First-principles data

Within PET-MAD-S 1.6 (machine-learned potential), BeZnSnSiP4 [I-4] is found to have a cell volume per atom of 20 Å^3/atom. Within r²SCAN+rVV10, PbNb2O6 (lead metaniobate) [C2/m] (-1.5% biaxial strain in the (001) plane) is found to have a cell volume per atom of 14 Å^3/atom. Measurements on unstrained PbNb2O6 (R3m) find a volume of 13.62 Å³/atom (diffraction). ordered Ga0.6Al0.4N [Imm2] was studied in DFT (PBEsol), where its cell volume per atom equals 11 Å^3/atom. MgSnSe2 [P3m1] was studied in r2SCAN meta-GGA, where its cell volume per atom equals 28 Å^3/atom. Within optB88-vdW, ZrS [P4/nmm] is found to have a cell volume per atom of 18 Å^3/atom. Experimentally, ZrS (P4/nmm) has a volume of 19.88 Å³/atom (diffraction). Ca2AlF8 [C2/m] was studied in DFT (PBEsol), where its cell volume per atom equals 13 Å^3/atom. BaSrLa2Zn4Si4 [C2/m] was studied in r2SCAN meta-GGA, where its cell volume per atom equals 24 Å^3/atom. Within r²SCAN+SOC, NaPt3B [P6/mmm] is found to have a cell volume per atom of 15 Å^3/atom. When NaPt3B (P6/mmm) is measured, the volume is 14.67 Å³/atom (diffraction). Within r2SCAN meta-GGA, Sr3Co2O6 [I4/mmm] is found to have a cell volume per atom of 13 Å^3/atom. Cd5S4Te [I-4m2] was studied in DFT (PBEsol), where its cell volume per atom equals 26 Å^3/atom. Within Hartree-Fock, In2BiPO8 [Immm] is found to have a cell volume per atom of 11 Å^3/atom. Ti4TaV3Mn2 [Amm2] was studied in r2SCAN meta-GGA, where its cell volume per atom equals 15 Å^3/atom. MgSc3Co2 [P4/mmm] was studied in HISS, where its cell volume per atom equals 19 Å^3/atom. Within DFT (PBEsol), HfPd [P4/nmm] is found to have a cell volume per atom of 18 Å^3/atom. CdPdAu6 [I4/mmm] (at 4 GPa) was studied in r²SCAN+SOC, where its cell volume per atom equals 17 Å^3/atom. CsAuCdTe2 [Cmme] was studied in r²SCAN+rVV10, where its cell volume per atom equals 36 Å^3/atom. Within DFT (PBEsol), MgAgInTe3 [Cm] is found to have a cell volume per atom of 33 Å^3/atom. Within AM05+U, HfZrNiS4 [Cm] is found to have a cell volume per atom of 18 Å^3/atom. Ta2NbRu6Pt3 [C2/m] was studied in r²SCAN+rVV10+SOC, where its cell volume per atom equals 15 Å^3/atom. Within LAK, ordered PbSe0.5S0.25Te0.25 [Cmmm] is found to have a cell volume per atom of 32 Å^3/atom. BTe [R-3m] was studied in r²SCAN+D3(BJ), where its cell volume per atom equals 21 Å^3/atom. Within r2SCAN meta-GGA, ordered Si0.75Ge0.25O2 [Pmmm] is found to have a cell volume per atom of 8 Å^3/atom. YLuO2H2 [P-4m2] was studied in DFT (PBEsol), where its cell volume per atom equals 12 Å^3/atom. Within WC, VMn2 [I4/mmm] is found to have a cell volume per atom of 11 Å^3/atom.